Calculated properties

crystal & symmetry & case & experiment & theory & remark & result \\
\hline
CNTaW & Pmm2, No. 25 & - & - & SevenNet-0 (machine-learned potential) & - & formation energy per atom -0.41 eV atom⁻¹ \\
InGaP2 & R-3m & (11-20) surface, 7.6 Å film & - & LDA & - & work function 5.11 eV \\
As4S3Se3 & Cm & - & - & LDA & doubtful & directional harmonic mean hole mass ⟨1/m_h*⟩⁻¹ 0.622 m_0 \\
MoS₂Se₂W & Pm, No. 6 & - & MoS2Se2W (alloy, P63/mmc): optical gap = 1.74 eV (nanostructure, UV-Vis absorbance) & PBE0 & - & calculated band-gap energy 2.15 eV \\